Calculated properties

hybrid DFT (HSE06) run on orthopyroxene MnGeO3 finished: volume = 12.4 Å³/atom [expt.: volume = 12.20 Å³/atom (diffraction)]
MS2 run on LaPt intermetallic (Cmcm) finished: volume = 24.5 Å³/atom
DFT (r2SCAN) run on rock salt ZrN finished: volume = 12.1 Å³/atom [expt.: volume = 11.99 Å³/atom (diffraction)]
PET-MAD (a learned potential that was trained on r2SCAN), at its own relaxed structure and not DFT's run on thorium sulfide ThS (Fm-3m) finished: volume = 23.9 Å³/atom [expt.: volume = 22.93 Å³/atom (diffraction)]
HSE06+D3 run on HfB2O5 (P21/c) finished: volume = 8.3 Å³/atom
optB88-vdW run on 413 MAX phase AlTi4N3 finished: volume = 11.3 Å³/atom [expt.: volume = 11.33 Å³/atom (diffraction)]
optB86b-vdW run on Nb3Se5Cl7 (P21/m) finished: volume = 24.7 Å³/atom [expt.: volume = 24.81 Å³/atom (diffraction)]
PBE+D3 run on SrMg3SiN4 (I41/a) finished: volume = 12.4 Å³/atom [expt.: volume = 12.40 Å³/atom (293 K, diffraction)]